CaPdAu (#74) by PET-OMat-S (machine-learned potential) => average volume per atom 20.4 Å³/atom
In4AsSb3 (Pmm2) by vdW-DF2 => average volume per atom 38.1 Å³/atom
NaLi₂MoF₆ (#148), +1.5% uniaxial strain along [0001] by LC-ωPBE => average volume per atom 12.3 Å³/atom
rock-salt cesium fluoride, +0.8% uniaxial strain along [001] by rSCAN => average volume per atom 27.2 Å³/atom [observed: unstrained CsF (Fm-3m): volume = 27.11 Å³/atom (diffraction)]